formula & symmetry & case & functional & average volume per atom [Å3/atom] & expt. \\
\hline
WPCl & P-6m2, no. 187 & - & DFT (LDA) & 16.4 & - \\
chalcopyrite CuGaSe2 & - & - & SevenNet-0 (machine-learned potential) & 22.6 & volume = 21.76 Å³/atom (293 K, diffraction) \\
ordered W1.5Mo0.5IrCu & Pm, no. 6 & (010) plane strained biaxially by -1.5% & SevenNet-l3i5 (machine-learned potential) & 14.4 & - \\
CdZn2SSe2 & P3m1, no. 156 & pressurized to 0.5 GPa & SevenNet-0 (machine-learned potential) & 24.2 & - \\
FeMnCdPb & P4mm, no. 99 & pressurized to 3 GPa & DFT-PBEsol & 16.8 & - \\
HfTi2TaSi8 & Pm & - & DFT (r2SCAN) & 14.8 & - \\
InCuO & Cmme, no. 67 & pressurized to 2.5 GPa & DFT-PBEsol & 15.6 & - \\
CdZn2S2Se & I-4m2, no. 119 & -1% strain applied along the [100] axis & optB88-vdW & 23.2 & - \\
C15 KBi2 & - & - & MACE-MPA-0 (machine-learned potential) & 36.8 & - \\
LiBiS2 & R-3m, no. 166 & - & DFT-PBE & 21.9 & - \\
cotunnite-type CaH2 & - & - & PET-OMat-S (machine-learned potential) & 11.9 & volume = 11.98 Å³/atom (diffraction) \\
Pt2Ni2GeSi3 & Pm & +1.5% uniaxial strain along [010] & DFT-PBEsol & 13.7 & - \\
In3Ga2AlP6 & Cm, no. 8 & - & DFT (r2SCAN) & 22.9 & - \\
Sn3P4 & P6_3/m, no. 176 & - & DFT-PBEsol & 28.8 & - \\
YSc3Al3N7 & R3m & +1.2% biaxial strain in the (0001) plane & DFT-PBEsol & 10.6 & - \\
Ni6CSi2 & P-62m & - & PET-OMat-S (machine-learned potential) & 10.2 & - \\
CdZn5S6 & Cm, no. 8 & - & PET-OMat-S (machine-learned potential) & 21.1 & - \\
LiC12 & P6/mmm & +1.2% uniaxial strain along [1-100] & GFN1-xTB (tight binding) & 8.6 & - \\
3R-WS2 & R3m, no. 160 & (0001) plane strained biaxially by -4.5% & DFT (LDA) & 15.8 & unstrained WS2 (R3m): volume = 17.74 Å³/atom (diffraction) \\
ordered Ge0.5Sn0.5MoTe3 & R3, no. 146 & (0001) plane strained biaxially by -1% & rev-vdW-DF2 & 28.9 & - \\
ZrNb3O8 & Cm & - & SevenNet-l3i5 (machine-learned potential) & 14.5 & - \\
L10 PtZn & P4/mmm, no. 123 & - & PET-OMat-S (machine-learned potential) & 14.6 & volume = 14.40 Å³/atom (diffraction) \\
ordered Ge1.5Si1.5N4 & C2, no. 5 & -2.4% strain applied along the [001] axis & PET-OMat-S+D3(BJ) (machine-learned potential) & 10.4 & - \\
ordered Sn0.875Si0.125 & P3m1, no. 156 & (10-10) plane strained biaxially by +1.5% & DFT (r2SCAN) & 34.0 & - \\